First-principles data

compound & space group & case & functional & remark & result & lab value \\
\hline
AgGa3As2Se2 & P-4m2 & Al substituting for Ga (next to 2 As and 2 Se), 1 in 12 & PBEsol0 & - & computed widest gap near the Fermi level 1.579 eV; computed gap between filled and empty levels 1.579 eV & - \\
Ti$_{5}$Ta (10-10) & P-62m, #189 & 8.7 Å thick layer & DFT (PBEsol) & doubtful: the cells may differ in a second way, such as a distortion that only some of them made, so their differences needn't come from the stated change & density of states within about 0.2 eV of the Fermi level 1.702 states/eV per atom & - \\
TaFeSi & Pnma & (100) surface, 12.2 Å film & PBEsol+DMFT & doubtful: the result may owe much to the strain of another method's geometry & largest lasting moment of a d shell in the paramagnet 1.489 μB; largest instantaneous moment of a d shell 2.173 μB; mass enhancement of the quasiparticles 1.982 & - \\
Rh2O3(II)-type Ga$_{2}$O$_{3}$ (010) & - & 5.0 Å thick layer & SevenNet-l3i5 (machine-learned potential) & - & surface energy 1.25 J/m2 & - \\
Ga$_{2}$Al$_{2}$P$_{3}$Sb & Pm, #6 & Sb-site Se ($\mathrm{Se_{Sb}}$), 1 out of 4 & WC & doubtful: it includes the strain energy of another functional's geometry & substitution energy -0.30 eV & - \\
IrZnGa$_{4}$ & I4/mcm, #140 & - & DFT (LDA) & - & density of states within about 0.4 eV of the Fermi level 0.423 states/eV per atom & - \\
TiNbO$_{4}$ & Cm, #8 & O-site N ($\mathrm{N_{O}}$) (site 7 of 9), with 4.17% nitrogen & DFT (r2SCAN) & doubtful: the result may have an error that comes from the set-up or the analysis & density of states within about 0.4 eV of the Fermi level 0.347 states/eV per atom & - \\
LiTiP$_{2}$O$_{7}$ & P2$_{1}$, #4 & P-site Ge ($\mathrm{Ge_{P}}$) (site 2 of 2), 1 out of 8 & mBEEF & - & net spin moment of the cell 3 μB; largest spin moment on one atom 0.915 μB & - \\
InSiTe3 & P-31m & Rh substituting for Te, 16.7% Rh & HSE06+D3(BJ) & - & computed gap between filled and empty levels 0.000 eV & - \\
MgZnIn$_{4}$Si$_{2}$N$_{8}$ & Amm2, #38 & - & vdW-DF3-opt2 & doubtful: it includes the strain energy of another functional's geometry & energy of formation -0.53 eV/atom & - \\
Au6Ag5Ge & C2/m & (010) surface, 8.6 Å film & hybrid DFT (HSE06) & - & density of states within about 0.2 eV of the Fermi level 0.288 states/eV per atom & - \\
Ba$_{2}$AuIn$_{4}$Ge$_{3}$ & P-4m2, #115 & neutral Ba vacancy ($\mathrm{V_{Ba}}$), supercell size: 30 atoms & hybrid DFT (HSE06) & - & density of states within about 0.4 eV of the Fermi level 0.337 states/eV per atom & - \\
Pd$_{4}$In$_{3}$ & R-3, #148 & - & DFT (r2SCAN) & - & density of states within about 0.4 eV of the Fermi level 0.352 states/eV per atom & - \\
Pt & Fm-3m & Bi substituting for Pt, 1 in 27 & rev-vdW-DF2 & - & density of states within about 0.4 eV of the Fermi level 1.402 states/eV per atom & - \\
Zn4Cd2SnO8 & I4/mmm & - & DFT (LDA) & doubtful: it includes the strain energy of another functional's geometry & energy of mixing from Cd6SnO8 and Zn6SnO8 in the Fm-3m structure 78.02 meV/atom & - \\
YAg$_{8}$ & I4/mmm, #139 & - & PET-MAD-S 1.6 (machine-learned potential) & - & energy of formation -0.07 eV/atom & - \\
Pt$_{3}$Ni$_{4}$ (11-20) & R-3m, #166 & 6.6 Å thick layer & DFT (r2SCAN) & - & net moment 0.62 μB/atom & - \\
VNi$_{5}$ & Cmmm, #65 & neutral Ni vacancy ($\mathrm{Vac_{Ni}}$) (site 2 of 3), in the nickel-rich limit, using a cell of 36 atoms & r2SCAN+rVV10 & doubtful: it includes the strain energy of another functional's geometry & defect formation energy 1.83 eV & - \\
delta-VN & - & - & DFT (r2SCAN) & - & bulk modulus 338 GPa & VN (B1, Fm-3m): bulk modulus 268 GPa (film on MgO substrate) \\
Hf$_{2}$Au$_{8}$Zn (001) & Immm, #71 & 12.7 Å thick layer & hybrid DFT (HSE06) & doubtful: it includes the strain energy of another functional's geometry & surface energy 1.45 J/m2 & - \\
Pb$_{2}$STe & R-3m, #166 & neutral Pb-on-Te antisite ($\mathrm{Pb_{Te}}$), 32 atoms per supercell, pure elements as reference & hybrid DFT (HSE06) & doubtful: it includes the strain energy of another functional's geometry & defect formation energy 2.66 eV & - \\
VMn$_{3}$Te$_{8}$ & R-3m, #166 & nanosheet, 1-layer slab & r2SCAN+rVV10 & - & net moment 0.89 μB/atom & - \\
Ti$_{2}$V$_{2}$C$_{3}$ (001) & C2/m, #12 & 14.8 Å thick layer & DFT (r2SCAN) & - & net moment 0.12 μB/atom & - \\
VRh$_{6}$Ga & P4/mmm, #123 & Rh-site Ni ($\mathrm{Ni_{Rh}}$) (next to 8 Rh and 4 V), 1 out of 24 & DFT (r2SCAN) & - & lattice constant a 3.790 Å; lattice constant c 7.529 Å; mean distance from the doped site to its 12 nearest neighbours 2.624 Å; change in volume per atom -0.692 % & - \\
Mn$_{2}$FeB$_{2}$ (101) & P4/mbm, #127 & 6.4 Å thick layer & MACE-MPA-0 (machine-learned potential) & - & surface energy 3.16 J/m2 & - \\
Fe$_{11}$Si$_{5}$ & Pm-3m, #221 & - & optB86b-vdW & - & density of states within about 0.4 eV of the Fermi level 0.775 states/eV per atom; largest spin moment on one atom 2.526 μB & - \\
HfZrCu3 & Cmcm & (001) surface, 8.4 Å film & DFT (PBEsol) & - & density of states within about 0.2 eV of the Fermi level 0.899 states/eV per atom & - \\
Cr3Si-type V$_{3}$Ni & - & Ni-site In ($\mathrm{In_{Ni}}$), 1 out of 8 & DFT (LDA) & doubtful: it includes the strain energy of another functional's geometry & substitution energy 1.64 eV & - \\
NiC$_{2}$N$_{2}$S$_{2}$ & C2/m, #12 & - & mBJ & - & largest spin moment on one atom 1.641 μB & ordered moment 1.75 μB (for Ni, at 1.5 K, by neutron diffraction, on a powder) \\
V6GeSb & Pm-3 & neutral Ge vacancy, 32-atom cell & DFT (r2SCAN) & - & density of states within about 0.4 eV of the Fermi level 1.126 states/eV per atom & - \\
Zr$_{3}$IrRhAuZn$_{3}$ & P3, #143 & Zn-site Cd ($\mathrm{Cd_{Zn}}$), 1 out of 9 & HISS & - & density of states within about 0.4 eV of the Fermi level 0.453 states/eV per atom & - \\
MnPt$_{2}$Sn$_{4}$ (0001) & R-3m, #166 & 9.1 Å thick layer & DFT (LDA) & - & computed band gap 0.00 eV & - \\